[PBE] Ti2SrPbO6 in P4/mmm: formation energy = -2.7 eV/atom
[r²SCAN] Cr2MoNbN2 in P4mm (remark: doubtful: it includes the strain energy of another functional's geometry): formation energy = -0.5 eV/atom
[PBE+U] Zn2MnSr2F10 in C2/m: formation energy = -3.3 eV/atom
[TPSS] cupric selenide in Fm-3m (remark: doubtful: it includes the strain energy of another functional's geometry): formation energy = 0.0 eV/atom [measured: CuSe (P63/mmc): formation enthalpy -39.6 kJ/mol (at 298 K, by calorimetry)]
[MACE-MPA-0 (machine-learned potential)] tin(IV) oxide in P6_222: formation energy = -1.4 eV/atom [measured: SnO2 (rutile, P42/mnm): formation enthalpy -138.8 kcal/mol]
[PBE] dimagnesium nickel tetrahydride in Cmmm (remark: doubtful: it includes the strain energy of another functional's geometry): formation energy = -0.1 eV/atom
[PBE] VTl2CS in P-6m2: formation energy = 0.3 eV/atom
[WC] KFeHf2O6 in Amm2 (remark: not the ground state; doubtful: it includes the strain energy of another functional's geometry): formation energy = -2.5 eV/atom
[r²SCAN+D3(BJ)] GaAgSeTe in R3m: formation energy = 0.0 eV/atom
[PBEsol] β-chromium orthophosphate (remark: not the ground state): formation energy = -2.2 eV/atom
[revTPSS] Zr5Hf3N8 in P-6m2, P-6m2 chemical order, 38% hetero-pairs (remark: doubtful: it includes the strain energy of another functional's geometry): formation energy = -1.8 eV/atom
[PBE] ZnPb3S2Te2 in P4/mmm: formation energy = -0.3 eV/atom
[PBE] HfZr4N5 in Immm: formation energy = -2.0 eV/atom
[LAK] TaZrN2 in P-3m1 (remark: doubtful: it includes the strain energy of another functional's geometry): formation energy = -1.1 eV/atom
[PBE+D3(BJ)] In4Te2SeS in P3m1: formation energy = -0.4 eV/atom
[PBEsol] Ba2LaRuO6 in R-3: formation energy = -2.5 eV/atom